First-principles data

MACE-MPA-0 (machine-learned potential) run on PbPt2Sn [Fdd2, no. 43] finished: cell volume per atom = 21.9 Å³/atom
GGA-PBEsol run on Ba2O9SrTi3 [Amm2, no. 38] finished: cell volume per atom = 12.4 Å³/atom
PET-OMat-S (machine-learned potential) run on Cu6InSn [P-6m2, no. 187], +1.5% isotropic strain within the (0001) plane finished: cell volume per atom = 14.6 Å³/atom
MACE-MPA-0 (machine-learned potential) run on AgGe2Pd8 [C2/m, no. 12] finished: cell volume per atom = 15.7 Å³/atom
GGA-PBEsol run on Fe3GeMg2 [R-3m, no. 166] finished: cell volume per atom = 13.8 Å³/atom
HSE run on AcLi2NaP2 [P-3m1, no. 164], -0.8% strain applied along the [0001] axis finished: cell volume per atom = 20.0 Å³/atom
GGA-PBEsol run on normal spinel Mg2O4Sn [Fd-3m, no. 227] finished: cell volume per atom = 11.3 Å³/atom
r2SCAN+D3(BJ) run on MoNbSe4 [Pm, no. 6] finished: cell volume per atom = 21.0 Å³/atom
r²SCAN run on GeIrPtSi [Pm, no. 6], +1.5% isotropic strain within the (010) plane finished: cell volume per atom = 15.5 Å³/atom
mBEEF run on SZn [Pm-3m, no. 221] finished: cell volume per atom = 15.9 Å³/atom [measured: SZn (4-layer polytype, P63mc): volume 19.81 Å³/atom (diffraction)]
GGA-PBEsol run on O8RuSb2Ti [Amm2, no. 38] finished: cell volume per atom = 12.5 Å³/atom
GGA-PBEsol run on Ti5CrMn6 [Immm], at 5 GPa finished: cell volume per atom = 12.0 Å³/atom
GGA-PBEsol run on Ag2NbTa3W2 [Pmm2, no. 25], pressurized to 3 GPa finished: cell volume per atom = 16.7 Å³/atom
r²SCAN run on Ge5P8Zr [I-4, no. 82] finished: cell volume per atom = 19.7 Å³/atom
r²SCAN run on Al2As4GaIn5N4 [Pm, no. 6] finished: cell volume per atom = 19.5 Å³/atom
r²SCAN run on Al4Cu3La2Mg [P-4m2, no. 115] finished: cell volume per atom = 19.9 Å³/atom
HSE run on Ta3NbSn2O12 [P1] finished: cell volume per atom = 13.0 Å³/atom
r²SCAN run on Cd2SSe [P3m1, no. 156] finished: cell volume per atom = 27.2 Å³/atom
BEEF-vdW run on AlNNb [P4/nmm, no. 129] finished: cell volume per atom = 12.4 Å³/atom
r²SCAN run on BiTi2 [I4/mmm, no. 139] finished: cell volume per atom = 20.5 Å³/atom
HSE run on Ta3NbO10 [Cm], +0.8% biaxial strain in the (001) plane finished: cell volume per atom = 13.9 Å³/atom
r²SCAN run on AgGaNiSc [P-3m1, no. 164] finished: cell volume per atom = 16.5 Å³/atom
OFR2 run on Si2Zn4Zr3 [P-62m, no. 189] finished: cell volume per atom = 16.2 Å³/atom
r²SCAN run on Al7As6N [R3m, no. 160] finished: cell volume per atom = 21.0 Å³/atom
HSE06+D3 run on C2H3As [Cmc21, no. 36] finished: cell volume per atom = 15.2 Å³/atom
GGA-PBEsol run on B2 CaO, pressurized to 2 GPa finished: cell volume per atom = 11.9 Å³/atom [measured: CaO (Fm-3m) at ambient pressure: volume 13.92 Å³/atom (300 K, diffraction)]
r²SCAN run on As3GaIn5P3 [Cm, no. 8] finished: cell volume per atom = 26.1 Å³/atom
PET-OMAD-S (machine-learned potential) run on GeLiZn [P63/mmc, no. 194] finished: cell volume per atom = 15.5 Å³/atom [measured: GeLiZn (P-6m2): volume 16.49 Å³/atom (diffraction)]
GGA-PBEsol run on SbSc4Te3 [Cmmm, no. 65] finished: cell volume per atom = 24.6 Å³/atom
PET-OMat-S (machine-learned potential) run on CoTi2Si2 [C2/m] finished: cell volume per atom = 13.9 Å³/atom
SevenNet-l3i5 (machine-learned potential) run on AgIMg2O6 [R3, no. 146] finished: cell volume per atom = 11.9 Å³/atom
MACE-MPA-0 (machine-learned potential) run on BaFe4InO7 [F-43m, no. 216] (remark: not the ground state) finished: cell volume per atom = 14.6 Å³/atom